Sc2SeTeS, 2D form | HSE06 hybrid DFT | theoretical band gap 1.37 eV
hafnium titanate (P2/c) | r2SCAN meta-GGA | theoretical band gap 3.26 eV [measured: HfTiO4 (orthorhombic, Pbcn): optical gap 3.42 eV (nanostructure, nanocrystalline sputtered film, allowed indirect transition, optical transmission)]
Ta2PdS6 (C2/m) | WC | theoretical band gap 0.00 eV [measured: Ta2PdS6 (C2/m): band gap 0.82 eV (nanostructure, 3 layers)]
InGa2AlP4 (C2) | HSE06@PBE | theoretical band gap 2.30 eV